DFT results

Calculations on Ba2MgAs2 (Cmc2_1) with PET-MAD-S 1.6 (machine-learned potential) yield a heat of formation of -1.29 eV/atom.
Calculations on MgTiRu2 (P4/mmm) with rSCAN (remark: doubtful: it includes the strain energy of another functional's geometry) yield a heat of formation of -0.36 eV/atom.
Calculations on Hf2WN3 (Immm) with GGA-PBEsol yield a heat of formation of -1.27 eV/atom.
With r²SCAN, we obtain for Sr2CdBi2 (Cmc21) a heat of formation of -0.89 eV/atom.
With WC, we obtain for CsAuCdSe2 (Cmme) a heat of formation of -0.68 eV/atom.
With WC, we obtain for MnPd2 (C2/m) (remark: not the ground state) a heat of formation of -0.22 eV/atom.
With LDA, we obtain for BeZn5SSe5 (Pm) (remark: doubtful: it includes the strain energy of another functional's geometry) a heat of formation of -0.70 eV/atom.
Calculations on Be4Te3O (Amm2) with GGA-PBEsol yield a heat of formation of -0.53 eV/atom.
With r²SCAN-L, we obtain for KGeP (P3m1) a heat of formation of -0.36 eV/atom.
With LDA, we obtain for Zr3Zn2In (P4/mmm) (remark: doubtful: it includes the strain energy of another functional's geometry) a heat of formation of -0.32 eV/atom.
Calculations on SrCd2F6 (P-31m) with PET-MAD-S 1.6+D3(BJ) (machine-learned potential) yield a heat of formation of -3.03 eV/atom.
Calculations on Heusler MnRh2Ge with r²SCAN yield a heat of formation of -0.59 eV/atom.
Calculations on CsNa2SbSe2S2 (Fmm2) with GGA-PBEsol yield a heat of formation of -0.80 eV/atom.
With LDA, we obtain for CuHg2AlSe4 (I-42m) a heat of formation of -0.41 eV/atom.
Calculations on LuCo4Au (F-43m) with mBEEF yield a heat of formation of -0.23 eV/atom.
Calculations on Fr2PdH6 (Fm-3m) with GGA-PBEsol yield a heat of formation of -0.25 eV/atom.
Calculations on Zr5TaC2N4 (P-6m2) with HSE (remark: doubtful: it includes the strain energy of another functional's geometry) yield a heat of formation of -1.37 eV/atom.
Calculations on BaMoPO6 (P312) with rMS-RPBEl (remark: not the ground state) yield a heat of formation of -2.10 eV/atom.
With MACE-MPA-0 (machine-learned potential), we obtain for Sc2SeO (R-3m) a heat of formation of -2.21 eV/atom.
With HSE, we obtain for Ru2CuAl3 (P3m1) a heat of formation of -0.17 eV/atom.
In experiments on Zr2Ga (I4/mcm), the formation enthalpy is -160 kJ/mol (give or take 0.022, by direct synthesis calorimetry). With r²SCAN, we obtain for Zr2Ga (I4/mmm) a heat of formation of -0.39 eV/atom.
With r²SCAN, we obtain for Ra2Be4AsP3 (Amm2) a heat of formation of -0.77 eV/atom.
With HSE, we obtain for ordered Zr0.5Ti2.5Sn (I4/mmm) a heat of formation of -0.27 eV/atom.
With TM, we obtain for ZnYPd2 (P4/mmm) a heat of formation of -0.63 eV/atom.